When AgCu2GaTe4 (Amm2) is calculated with PET-OMat-S (machine-learned potential), the relative energy E_rel (reference: I-42m ordering) is 5.488 meV/atom.

We ran PET-OMat-S (machine-learned potential) on tetragonal Fe6Sc2N (P4/mmm, No. 123) (remark: without LO-TO splitting) and found that its highest optical phonon frequency at Γ is 506 cm^-1.

When rhombohedral Mg3Hg2STe4 (R3m, No. 160) ([1-100] axis strained by +3%, remaining dimensions unchanged) is calculated with PBEsol, the E_strain is 5.385 meV/atom and the applied uniaxial stress (σ > 0 for tension) is 1.809 GPa.

When KAuSe (Cmcm) is calculated with BEEF-vdW, the mh* (harmonic average over directions) is 0.939 m_0.

When cubic MnFe7 (Fm-3m, No. 225) is calculated with rVV10 (remark: doubtful: it includes the strain energy of another functional's geometry), the ΔEf is 0.2 eV/atom.

When tetragonal AgCu2SnSe4 (I-42m, No. 121) is calculated with r²SCAN, the average volume per atom is 24 A^3/atom.

When Mn2Ru4SiGe (P4/mmm) is calculated with PBEsol, the magnetization M is 0.8 μB/atom.

When cubic RhCu7 (Fm-3m, No. 225) (+2% (001) biaxial strain) is calculated with r2SCAN+rVV10, the near-Fermi-level density of states (DOS, window half-width ≈ 0.2 eV) is 0.419 states/eV per atom, the E_strain is 3.511 meV/atom and the average in-plane stress (tensile positive) is 2.300 GPa.

When monoclinic GaAl2P3 (Cc, No. 9) (uniaxial strain ε = -2% along [100]) is calculated with HSE06, the calculated electronic band gap is 2.1 eV.

We ran PBEsol on orthorhombic Ti3Ag3Au (Cmmm, No. 65) (-0.8% (010) biaxial strain) and found that its average volume per atom is 16 A^3/atom.

When monoclinic LuScTa2O8 (P2, No. 3) is calculated with mBEEF, the calculated smallest direct gap is 4.534 eV.

When Y2Cr2C3 (C2/m) (+2% biaxial strain in the (001) plane) is calculated with MS-B86bl, the near-Fermi-level density of states (DOS, window half-width ≈ 0.2 eV) is 0.669 states/eV per atom, the E_strain is 8.406 meV/atom and the average in-plane stress (tensile positive) is 4.843 GPa.

When monoclinic Hg8S6TeSe (Pm, No. 6) is calculated with TASK (remark: doubtful: the gap is so narrow that the bands may be crossed or inverted), the calculated smallest direct gap is 0.135 eV.

We ran r²SCAN on hexagonal VRuGa (P6_3/mmc, No. 194) and found that its ΔEf is -0.3 eV/atom.

When monoclinic Nb2Se (C2/m, No. 12) is calculated with HSE06, the calculated electronic band gap is 0.0 eV.

When PtInGa (P4/nmm) is calculated with PBEsol (remark: without LO-TO splitting), the highest optical phonon frequency at Γ is 188 cm^-1.

When orthorhombic NaAcPb2S4 (Cmme, No. 67) is calculated with HSE06, the average volume per atom is 27 A^3/atom.

When monoclinic ZrTa3C2 (C2/m, No. 12) (in the unit cell of TiTa3C2) is calculated with r²SCAN, the ⟨dNN⟩ is 2.175 angstrom and the mean distance d_avg of the 3 nearest atoms from the Zr site is 2.228 angstrom.

When rhombohedral CdZn2S2Se (R3m, No. 160) is calculated with HSE06, the calculated electronic band gap is 1.8 eV.

We ran HSE06 on trigonal Y3LuSc2O9 (P3m1, No. 156) (in the unit cell of La3LuSc2O9) and found that its calculated smallest direct gap is 5.210 eV.

When monoclinic C5H4N2O2 (P2_1/m, No. 11) (uniaxial strain ε = -2% along [010]) is calculated with optB88-vdW, the average volume per atom is 9 A^3/atom. In the lab, unstrained C5H4N2O2 (P21/m) shows a volume of 10.17 Å³/atom (293 K, diffraction).

When tetragonal Ti2Nb3Ru5 (P4/mmm, No. 123) is calculated with r2SCAN+rVV10, the ΔEf is -0.5 eV/atom.

When triclinic Co2Cu2Ni (P-1, No. 2) is calculated with PBEsol, the unit-cell parameter a is 3.491 angstrom, the b is 4.262 angstrom, the c lattice constant is 4.332 angstrom, the ρ_calc is 9.367 g/cc and the ⟨dNN⟩ is 2.426 angstrom.

We ran PBEsol on a sheet of plutonium(III) bromide (PuBr3) (remark: doubtful) and found that its electron work function is 5.4 eV.

When trigonal RbZnInCl6 (P312, No. 149) is calculated with PBEsol, the calculated electronic band gap is 3.7 eV.

We ran rigid-ion Morse (force field) on cubic Sc2Ti2O7 (Fd-3m, No. 227) and found that its average volume per atom is 11 A^3/atom.

We ran PET-OMAD-S (machine-learned potential) on HfMo2Si2C5 (P3m1) and found that its second-order elastic constant C44 is 72.08 GPa, its Poisson's ratio (Voigt–Reuss–Hill average) is 0.320, its longitudinal sound speed in the polycrystalline material is 6.790 km s⁻¹, its isotropic aggregate VS is 3.491 km s⁻¹ and its Debye temperature ΘD from the average sound velocity is 503.3 K.

When Ca2CoBiO6 (C2/m) is calculated with PET-OMat-S (machine-learned potential) (remark: without LO-TO splitting), the highest optical phonon frequency at Γ is 542 cm^-1.

We ran HISS on tetragonal WRu8 (I4/mmm, No. 139) and found that its near-Fermi-level density of states (DOS, window half-width ≈ 0.2 eV) is 0.847 states/eV per atom.

When cubic Mn8CoNi3Al4 (P-43m, No. 215) (uniaxial strain ε = -0.8% along [110]) is calculated with PBEsol (remark: doubtful), the calculated electronic band gap is 0.0 eV.

When orthorhombic Pd2FeCo (Imm2, No. 44) is calculated with PBEsol, the μ_orb of the most magnetic element is 0.046 μ_B.

We ran HSE06 on AgHgSI (Pmma) and found that its calculated smallest direct gap is 2.330 eV and its mh* (harmonic average over directions) is 1.300 m_0.